Computed values

CaCoPdGe2 (I-4m2) by PET-OMat-S (machine-learned potential) -> volume 17.9 Å^3/atom
Co3RuW2 (R-3m) by PET-OMat-S (machine-learned potential) -> volume 12.8 Å^3/atom
PdCs2F3Br (Amm2) by HSE06 -> volume 27.4 Å^3/atom
VCa2O4 (I-42d), in the ferromagnetic phase by PBEsol -> volume 14.7 Å^3/atom
SnPt4Sc5 (P4/mmm) by MS-B86bl -> volume 19.0 Å^3/atom
β-cristobalite silicon(IV) oxide (I-42d) by BEEF-vdW -> volume 15.1 Å^3/atom [experiment: SiO2 (P3221): volume 12.56 Å³/atom (diffraction)]
Cs2ReF6 (cesium hexafluororhenate(IV)) (P-3m1), +1.5% equibiaxial strain in (0001) by r²SCAN -> volume 19.1 Å^3/atom
Ti4PtGa (I422) by r²SCAN -> volume 16.7 Å^3/atom
PbInScCl6 (P312) by r²SCAN -> volume 31.7 Å^3/atom
GaPu (Pm-3m) by PET-OMat-S (machine-learned potential) -> volume 22.7 Å^3/atom
ScRb2SbS4 (P2/m) by PBEsol -> volume 25.2 Å^3/atom
Al4Ga2AsSb5 (P3m1) by PBEsol -> volume 28.0 Å^3/atom
Al2CuTi2 (R3m) by SevenNet-0 (machine-learned potential) -> volume 15.9 Å^3/atom
MnLaSiN (P4/nmm), under uniaxial strain of -1.2% in the [001] direction by PET-OMat-S (machine-learned potential) -> volume 15.7 Å^3/atom
KPuCO5 (P63/mmc) by LDA+U -> volume 12.7 Å^3/atom [experiment: volume 13.78 Å³/atom (diffraction)]
AlCu4Ti5 (P4/mmm) by MACE-MPA-0 (machine-learned potential) -> volume 14.8 Å^3/atom